Computed values

According to PBEsol, the (11-20) surface of Sr2MgZn [R3m] (9.5 Å film) has a work function of 2.96 eV. According to r2SCAN+D3(BJ)-ATM, the (110) surface of CaYRh2 [P4/mmm] (7.1 Å film) has a work function of 3.63 eV. According to PBEsol, the HfVAu<sub>4</sub>(101) surface [#123] (film thickness 12.8 Å) has a work function of 4.94 eV. At the r2SCAN level, the (001) surface of PtO2 [Pa-3] (4.9 Å film) shows a work function of 6.70 eV. According to HSE06, a (110) thin film of Pt<sub>3</sub>Ag<sub>7</sub> (approx. thickness: 9 Å, orientation: {111} (parent cubic basis), substitution: Au for outermost Ag) has a work function of 5.24 eV. According to MVS, the (001) surface of YAu3 [Pmmn] (10.2 Å film) has a work function of 3.79 eV. According to LDA, the U<sub>2</sub>Co<sub>3</sub>Si(10-10) surface [#194] (film thickness 8.7 Å) has a work function of 3.73 eV. According to HSE06, the alpha-iron disilicide(101) surface (film thickness 7.1 Å) has a work function of 4.69 eV. In the lab, FeSi2 (Cmce) shows a work function of 4.7 eV (film, ultraviolet photoelectron spectroscopy). At the HSE06 level, the LiTaRuSi(110) surface [#216] (film thickness 6.4 Å) (remark: doubtful) shows a work function of 3.52 eV. According to LDA, the MnCoCdSi(110) surface [#99] (film thickness 7.8 Å) has a work function of 4.74 eV. At the PBEsol level, a (11-20) thin film of Pt<sub>2</sub>ZnGe<sub>2</sub> (thickness ≈ 9 Å, indices referred to the ordered cell) shows a work function of 4.55 eV. At the PBEsol level, the caesium ozonide(010) surface [#14] (film thickness 9.0 Å) (remark: doubtful: the cell's symmetry or starting geometry may have kept it from a lower structure) shows a work function of 3.85 eV. At the BEEF-vdW level, the (001) surface of WNiSi [Pnma] (10.4 Å film) shows a work function of 4.75 eV. According to r2SCAN, the (10-10) surface of WRh5 [P-62m] (8.1 Å film) has a work function of 4.45 eV. According to HISS, the Y<sub>4</sub>N<sub>3</sub>(11-20) surface [#166] (film thickness 8.6 Å) has a work function of 2.92 eV. According to LAK, the MoSi2-type OsAl<sub>2</sub>(101) surface (film thickness 8.9 Å) has a work function of 4.36 eV. At the PBEsol level, the PtPdAgB(11-20) surface [#160] (film thickness 4.6 Å) shows a work function of 4.82 eV. According to v2-sregTM, the YScInAl(110) surface [#216] (film thickness 7.5 Å) has a work function of 3.88 eV. According to PBEsol, the YPtSn(10-10) surface [#189] (film thickness 19.3 Å) has a work function of 3.41 eV. At the r2SCAN level, a (100) thin film of Ca<sub>2</sub>MgPt<sub>2</sub> (~9 Å thick, outermost Ca replaced by Cd) shows a work function of 3.82 eV. At the TM level, the SrMgPt<sub>2</sub>Sn(100) surface [#119] (film thickness 8.7 Å) shows a work function of 3.62 eV. According to PBEsol, the Sc<sub>3</sub>Pt<sub>2</sub>In(101) surface [#123] (film thickness 6.3 Å) has a work function of 3.94 eV. At the r2SCAN level, the InGeTe<sub>3</sub>(100) surface [#11] (film thickness 11.1 Å) shows a work function of 4.82 eV. At the HSE06 level, the (100) surface of SrRhNiGa2 [I-4m2] (4.1 Å film) (remark: doubtful) shows a work function of 3.40 eV. According to LDA, the Y<sub>3</sub>PdZn<sub>2</sub>(110) surface [#123] (film thickness 9.9 Å) has a work function of 3.54 eV. According to r2SCAN, the (010) surface of ScZr4In [Cmmm] (21.2 Å film) has a work function of 3.90 eV. According to r2SCAN, a (110) thin film of Au<sub>8</sub>Sb (roughly 13 angstroms thick) has a work function of 5.00 eV. At the r2SCAN level, the ZrTiNbN<sub>3</sub>(110) surface [#107] (film thickness 6.6 Å) shows a work function of 2.44 eV. According to HSEsol, the NiCu<sub>4</sub>Al<sub>2</sub>(010) surface [#8] (film thickness 7.1 Å) has a work function of 4.60 eV. According to HSE06, the YNi<sub>4</sub>GaAl<sub>2</sub>(11-20) surface [#166] (film thickness 4.0 Å) has a work function of 4.29 eV. At the TASK level, the Nb<sub>4</sub>SnSe<sub>8</sub>(001) surface [#216] (film thickness 5.3 Å) shows a work function of 4.76 eV. At the HSE06 level, the TiRh<sub>2</sub>Al(100) surface [#139] (film thickness 8.2 Å) shows a work function of 4.35 eV.